- TiAlN₂ (P4/nmm, #129), at the lattice parameters of ScAlN₂: PBE density of states within about 0.2 eV of the Fermi level 0.249 states/eV per atom
- ordered Sc₀.₅Ga₀.₅N (R3̄m, #166), +0.5% isotropic strain within the (0001) plane: PBE energy relative to the unstrained cell 0.786 meV/atom, mean in-plane stress, positive in tension 2.353 GPa
- ZrTi2TaN4 (P4mm): MACE-MPA-0 (machine-learned potential) bulk modulus 264 GPa
- Ti₂AlC MAX phase, 15 GPa: LDA density of states within about 0.2 eV of the Fermi level 0.331 states/eV per atom
- YNi₂B₂C (I4/mmm, #139): PET-OMat-S (machine-learned potential) volume 10.9 Å³/atom
- TaWMoC₂ (R3m, #160): LDA density of states within about 0.2 eV of the Fermi level 0.526 states/eV per atom
- antiperovskite La₃AlN (Pm3̄m, #221): PET-OMAD-S (machine-learned potential) volume 26.0 Å³/atom
- nickeline (NiAs): PBEsol (remark: without LO-TO splitting) highest zone-center phonon 297 cm-1
- Pt₃Ir (P6̄m2, #187): PBEsol density of states within about 0.2 eV of the Fermi level 1.749 states/eV per atom, mean Fermi velocity 3.139 10⁵ m/s, Drude plasma energy (mean over directions) 6.798 eV, Drude plasma energy (in the basal plane) 7.075 eV, Drude plasma energy (along c) 6.206 eV, resistivity times mean free path, ρλ (mean over directions) 4.886 10⁻¹⁶ Ω m²
- LiF (Fm-3m), at 20 GPa: PET-OMAD-S (machine-learned potential) volume 6.6 Å³/atom [experiment: LiF (Fm-3m) at ambient pressure: volume = 8.17 Å³/atom (diffraction)]
- ScGaAl₂N₄ (P4mm, #99): PET-MAD-S 1.6 (machine-learned potential) lowest optical phonon at the zone centre (negative if imaginary) 151.6 cm⁻¹
- MgZnSSe (P3m1, #156), -0.5% isotropic strain within the (0001) plane: PBEsol on HSE06 bands+SOC electron mobility at 300 K (mean over directions) 313.6 cm²/(V s), electron mobility at 300 K (in the strained plane, on average) 318.6 cm²/(V s), electron mobility at 300 K (normal to the strained plane) 303.8 cm²/(V s), hole mobility at 300 K (mean over directions) 23.48 cm²/(V s), hole mobility at 300 K (in the strained plane, on average) 32.48 cm²/(V s), hole mobility at 300 K (normal to the strained plane) 5.468 cm²/(V s)
- NiCu₃ (P6̄m2, #187): r2SCAN density of states within about 0.2 eV of the Fermi level 0.486 states/eV per atom, mean Fermi velocity 5.750 10⁵ m/s, Drude plasma energy (mean over directions) 6.556 eV, Drude plasma energy (in the basal plane) 6.887 eV, Drude plasma energy (along c) 5.837 eV, resistivity times mean free path, ρλ (mean over directions) 7.227 10⁻¹⁶ Ω m²
- galena (PbS), +3.6% isotropic strain within the (001) plane: GW (G0W0@PBE) calculated smallest direct gap 0.914 eV [experiment: unstrained PbS (rocksalt, Fm-3m): smallest direct gap = 0.41 eV (300 K)]
- LuIn₃ (Pm3̄m, #221): LDA volume 22.1 Å³/atom [experiment: volume = 23.59 Å³/atom (diffraction)]
- PbTiO₃ (P4mm, #99): r2SCAN (remark: doubtful) electron effective mass 0.92 m_e
- pyrite-type CuS₂: PBE calculated band gap 0.00 eV [experiment: band gap = 0 eV (a metal, no gap)]
- ordered Ga₀.₅Al₀.₅As (R3̄m, #166): PBEsol bulk modulus 83 GPa
- CaTiO₃ (R3̄, #148): PET-OMAD-S (machine-learned potential) volume 11.9 Å³/atom [experiment: CaTiO3 (Pnma): volume = 11.18 Å³/atom (diffraction)]
- sphalerite-type CdTe, +2.25% biaxial strain in (111), no Poisson relaxation: r2SCAN+D3(BJ) calculated smallest direct gap 0.996 eV [experiment: unstrained CdTe (F-43m): band gap = 1.5 eV (bulk)]
- AgInSe2 (R-3m), on the lattice of NaInSe2: r2SCAN+D4 density of states within about 0.2 eV of the Fermi level 0.116 states/eV per atom
- δ-WN (P6̄m2, #187): PBE density of states within about 0.2 eV of the Fermi level 0.496 states/eV per atom, mean Fermi velocity 7.272 10⁵ m/s
- CaIr2 (Fd-3m), on the lattice of SrIr2: LDA density of states within about 0.2 eV of the Fermi level 0.998 states/eV per atom
- Ru₃Rh (Pm3̄m, #221): MACE-MPA-0 (machine-learned potential) formation energy 0.09 eV/atom
- HfNbN₂ (P6̄m2, #187): r2SCAN (remark: doubtful) electrons' mean free path at 300 K 3.405 nm
- hcp Cd (P6₃/mmc, #194), 3 GPa: PBEsol density of states within about 0.2 eV of the Fermi level 0.253 states/eV per atom
- CsCl-type RbBr (Pm-3m): GW (G0W0@PBE) calculated band gap 6.45 eV [experiment: RbBr (Fm-3m): band gap = 7.2 eV]
- fluorite-type AuGa₂, -1.2% [001] uniaxial strain: PBEsol density of states within about 0.2 eV of the Fermi level 0.304 states/eV per atom, mean Fermi velocity 11.25 10⁵ m/s, Drude plasma energy (mean over directions) 7.658 eV, Drude plasma energy (in the basal plane) 7.692 eV, Drude plasma energy (along c) 7.588 eV, resistivity times mean free path, ρλ (mean over directions) 10.19 10⁻¹⁶ Ω m²
- IrRhPt₂ (P3m1, #156): r2SCAN (remark: without LO-TO splitting) highest zone-center phonon 222 cm-1
- rock-salt CaS (Fm3̄m, #225), 2 GPa: SevenNet-l3i5 (machine-learned potential) volume 22.6 Å³/atom [experiment: CaS (Fm-3m) at ambient pressure: volume = 23.03 Å³/atom (diffraction)]
- hcp Y (P6₃/mmc, #194): PBE volume 33.1 Å³/atom [experiment: volume = 33.01 Å³/atom (diffraction)]
- TaZr₂TiN₄ (P4/mmm, #123): RPBE density of states within about 0.2 eV of the Fermi level 0.406 states/eV per atom